[r²SCAN] KLiSi2O5 [P21]: ρ = 2.57 g/cm^3, E_hull (compound itself excluded from the hull) = -15 meV per atom, cohesion energy = 5.69 eV per atom
[r²SCAN] Ta2Ni2Ru [I4/mmm, no. 139]: formation energy = -0.3 eV per atom
[r²SCAN] cubic Li2S: atomic volume = 15 A^3/atom; vs measured: volume 15.62 Å³/atom (diffraction)
[r2SCAN+rVV10] Zr2CCl2 [P-3m1, no. 164]: ρ = 4.81 g/cm^3, E_hull (compound itself excluded from the hull) = -128 meV per atom, cohesion energy = 6.23 eV per atom, DOS at the Fermi level = 0.27 per eV per atom
[r²SCAN] cubic SiP2: atomic volume = 16 A^3/atom; vs measured: volume 15.28 Å³/atom (diffraction)
[r²SCAN] Na7(HPO4)2(PO4) [Pmn2_1, no. 31]: atomic volume = 13 A^3/atom
[r²SCAN] CuScS2 [P3m1, no. 156]: maximum electromechanical coupling coefficient k_t² = 1.0 %, piezoelectric charge coefficient d_33 along the direction of its maximum = 4.9 pC/N, maximum longitudinal piezoelectric constant e_33 = 0.51 C/m2, maximum e31,f = 0.46 C/m2, maximum piezoelectric voltage constant g_33 = 28.3 mV m/N, max. harvester FoM e31,f²/ε = 1.2 GPa
[HSE] SrTiO3 [Ima2]: calculated lowest direct bandgap = 3.48 eV; vs measured: SrTiO3 (perovskite, Pm-3m): smallest direct gap 3.75 eV (ellipsometry)
[GGA-PBEsol] LiLaSnGe [Cmcm]: bulk resistivity at room temperature = 33 μΩ-cm
[GGA-PBEsol] ScIr3B [Pm-3m, no. 221], compare: mixture: DFT energy gap at the PBEsol level = 0.00 eV
[r²SCAN] Li2SrSb2 [I4/mmm, no. 139]: atomic volume = 26 A^3/atom
[HSE] CuHgSI [Pna2_1, no. 33]: atomic volume = 27 A^3/atom; vs measured: volume 26.18 Å³/atom (diffraction)